First-principles data

PET-OMat-S (machine-learned potential) run on ScTaRu2Si2 (scandium tantalum ruthenium silicide) in Pmn2_1, No. 31 finished: GH = 83.75 GPa, E_VRH = 219.5 GPa, ν (Hill average) = 0.310, longitudinal acoustic velocity (polycrystalline average) = 5.920 km s⁻¹, polycrystalline transverse sound velocity = 3.104 km s⁻¹, Debye temperature (elastic) = 415.3 K
PBEsol run on iron monoboride in Pnma, No. 62, (0 0 1) facet, 5.9 Å film finished: electronic density of states near the Fermi level (within about 0.2 eV) = 0.605 states/eV per atom, spin polarization near the Fermi level = -51.62 %, maximum atom-resolved spin moment = 1.899 μB
PBE+D3(BJ) run on TiSnS2Se2 in P2/m, Al substituting for Sn, 1 in 4 finished: ΔE_sub = -1.08 eV
PBE run on FeNiB2 (iron nickel boride) in Pmc2_1, No. 26, (0 1 0) facet, 3.9 Å film (remark: doubtful: it includes the strain energy of another functional's geometry) finished: surface energy per unit area = 2.65 J/m2
PBEsol run on HfSSe, sheet, under +2.4% of biaxial strain in its plane (remark: doubtful) finished: electron affinity χ = 4.99 eV
RPBE run on ZrSSe, free-standing 2D crystal finished: calculated VBM–CBM gap = 0.78 eV
RPBE run on monoclinic gallium oxide, (1 0 0) facet, 12.1 Å film finished: calculated lowest direct band-gap energy E_dir = 2.210 eV [expt.: bulk Ga2O3 (β, monoclinic, C2/m): smallest direct gap = 4.76 eV]
r²SCAN run on Zr2Hf2CN3 in R3m, No. 160, B_{N} (next to 6 Zr), 1 in 12 finished: electronic density of states near the Fermi level (within about 0.4 eV) = 0.266 states/eV per atom
MS2 run on MoSiAs in P4/nmm, No. 129, Sb_{Si}, 1 in 8 (remark: doubtful: it includes the strain energy of another functional's geometry) finished: ΔE_sub = 1.99 eV
LAK run on MgBe2As2 (magnesium beryllium arsenide) in P-3m1, No. 164, (11-20) facet, 15.1 Å film (remark: doubtful: it includes the strain energy of another functional's geometry) finished: surface energy per unit area = 0.64 J/m2
MACE-MPA-0 (machine-learned potential) run on GeBi4Te7 in P-3m1, neutral Ge-on-Bi antisite (site 2 of 2), 36-atom cell, from the pure elements (remark: doubtful: it includes the strain energy of another functional's geometry) finished: ΔEf = 0.37 eV
WC run on RuCo3Si4 in R3, Al substituting for Si (next to 6 Co, 1 Ru and 6 Si), 25% Al finished: electronic density of states near the Fermi level (within about 0.4 eV) = 0.631 states/eV per atom, spin polarization near the Fermi level = -16.27 %, total spin magnetic moment of the cell = 1.244 μB, maximum atom-resolved spin moment = 0.389 μB
LDA run on NaMgBO3 in C2/c, Pb substituting for Na, 1 in 6 (remark: doubtful: it includes the strain energy of another functional's geometry) finished: ΔE_sub = 4.09 eV
PW91 run on Pd2Pt2SiGe3 in I4mm finished: electronic density of states near the Fermi level (within about 0.4 eV) = 0.219 states/eV per atom
PBE run on Rh2O3 in R-3c, (0001) surface, 9.3 Å film finished: mean nearest-neighbour (NN) spacing = 1.987 Å, film thickness (nucleus to nucleus) = 8.041 Å, shortest interatomic distance d_min = 1.923 Å
PBEsol run on CdZnO2 (cadmium zinc oxide) in P4/mmm, No. 123, (1 1 0) facet, 6.8 Å film finished: surface energy per unit area = 0.53 J/m2
PBEsol run on InTe in I4/mcm, (101) surface, 8.1 Å film finished: mean nearest-neighbour (NN) spacing = 2.864 Å, film thickness (nucleus to nucleus) = 6.231 Å, shortest interatomic distance d_min = 2.652 Å
LDA run on In2AlSb3 in P3m1, Pb substituting for Al, 1 in 4 (remark: doubtful: it includes the strain energy of another functional's geometry) finished: ΔE_sub = 0.90 eV
PBE+D3(BJ) run on Al2CS in R3m, No. 160, As_{S}, 14.3% As finished: calculated largest energy gap near the Fermi level = 1.092 eV, calculated energy gap between occupied and unoccupied states = 0.000 eV
PBEsol run on In2GaAl2As5 (indium gallium aluminum arsenide) in R3m, No. 160 finished: GH = 33.67 GPa, E_VRH = 85.94 GPa, c11 = 114.2 GPa, c12 = 40.67 GPa, c13 = 34.97 GPa
LAK run on ScRh3B in Pm-3m, C substituting for B, 25% C finished: electronic density of states near the Fermi level (within about 0.4 eV) = 0.451 states/eV per atom
r²SCAN run on hcp In in P63/mmc finished: atomic volume = 26.5 A^3/atom [expt.: In (I4/mmm): volume = 26.14 Å³/atom (diffraction)]
PBEsol run on yttrium niobate in P2/c, No. 13 finished: bulk modulus K = 161 GPa
PBEsol run on ScCoTe (scandium cobalt telluride) in P-43m, No. 215, V_{Co}^{0}, 24-atom cell finished: average outward movement of the atoms coordinating the defect site = 0.018 Å, displacement d_max of the most displaced host atom = 0.535 Å
optB86b-vdW run on chalcopyrite zinc germanium arsenide in I-42d, No. 122, (1 1 0) facet, 4.1 Å film finished: calculated lowest direct band-gap energy E_dir = 1.043 eV [expt.: bulk ZnGeAs2 (I-42d): band gap = 1.15 eV]
PBEsol run on PbCsBr2Cl in P4/mmm, No. 123 finished: atomic volume = 38.9 A^3/atom
PET-MAD-S 1.6 (machine-learned potential) run on Si2SnGe in P31m, No. 157 finished: GH = 39.93 GPa, E_VRH = 100.2 GPa, c11 = 125.8 GPa, c12 = 46.47 GPa, c13 = 28.45 GPa, c33 = 153.0 GPa
r²SCAN run on Cd3S2Se in Cm, No. 8, V_{Cd}^{0} (site 5 of 6), 36-atom cell, from the pure elements (remark: doubtful: it includes the strain energy of another functional's geometry) finished: ΔEf = 4.15 eV
LDA run on HgZnTe2 in R3m finished: atomic volume = 30.5 A^3/atom
PBEsol run on zinc blende aluminum phosphide in F-43m, No. 216, (1 1 0) facet, 11.6 Å film finished: mean nearest-neighbour (NN) spacing = 2.342 Å, film thickness (nucleus to nucleus) = 10.05 Å, shortest interatomic distance d_min = 2.320 Å
PBEsol run on B5P3As2 in R3m, No. 160, Li_{i}^{0}, 40-atom cell, from the pure elements finished: ΔEf = 1.45 eV
LDA run on Ca-Ga-Sn compound Ca2GaSn in Amm2, No. 38, (0 1 0) facet, 4.5 Å film (remark: doubtful: it includes the strain energy of another functional's geometry) finished: surface energy per unit area = 0.88 J/m2